Within PBE0, NaInTe2 [I4/mcm] is found to have an a of 8.355 angstrom and a c of 7.235 angstrom. When NaInTe2 (I4/mcm) is measured, a = 8.33, c = 7.27 Å.